DFT results

1. Ca<sub>2</sub>BaC<sub>3</sub>N<sub>6</sub> (C2/m): LDA formation energy -1.01 eV/atom
2. AlInCdSe<sub>3</sub>Te (P1), +3.6% strain along [100], no Poisson relaxation: PBEsol+D3(BJ) calculated band gap 1.18 eV
3. AlInBSb<sub>3</sub> (Cm): r²SCAN mean distance from the Sb site to its first shell of neighbours 2.491 Å
4. Be<sub>2</sub>Hg<sub>2</sub>MgS<sub>5</sub> (Imm2): r2SCAN+SOC volume 20.1 Å³/atom
5. GaIn<sub>2</sub>BSb<sub>2</sub>As<sub>2</sub> (Pmm2): GGA-PBEsol volume 25.4 Å³/atom
6. Ga<sub>2</sub>HgPdLa (I-4m2): HSE formation energy -0.71 eV/atom
7. AlB2-type TaB2 (P6/mmm), -3% uniaxial strain along [11-20]: WC density of states within about 0.2 eV of the Fermi level 0.340 states/eV per atom, mean Fermi velocity 8.661 10⁵ m/s, energy relative to the unstrained cell 14.99 meV/atom, uniaxial stress, positive in tension -17.54 GPa
8. In<sub>2</sub>Sc<sub>2</sub>LaN<sub>5</sub> (C2/m): r²SCAN shear modulus (Hill average) 78.16 GPa, Young's modulus (Hill average) 201.7 GPa, Poisson's ratio (Hill average) 0.290, longitudinal speed of sound in a polycrystal 6.347 km/s, transverse speed of sound in a polycrystal 3.451 km/s
9. TiZrSi<sub>2</sub> (Pmn2<sub>1</sub>): LDA (remark: doubtful: it includes the strain energy of another functional's geometry) formation energy -0.91 eV/atom
10. Cu<sub>2</sub>AgAu (P4/mmm): r²SCAN formation energy 0.01 eV/atom
11. Ga2AlP2N (Cm): GGA-PBEsol hole mass (harmonic mean over directions) 0.484 m_e, shear modulus (Hill average) 59.80 GPa, Young's modulus (Hill average) 150.8 GPa, Poisson's ratio (Hill average) 0.261, Vickers hardness (empirical estimate) 9.030 GPa
12. vulcanite CuTe: r2SCAN+D3(BJ) lattice constant a 3.205 Å, lattice constant b 3.974 Å, lattice constant c 7.040 Å, density 7.081 g/cm³, mean distance to the nearest neighbour 2.582 Å [experiment: a = 3.1, b = 4.02, c = 6.86 Å (diffraction, on the paper's own axes), density 7.09 g/cm³ (orthorhombic, 298 K)]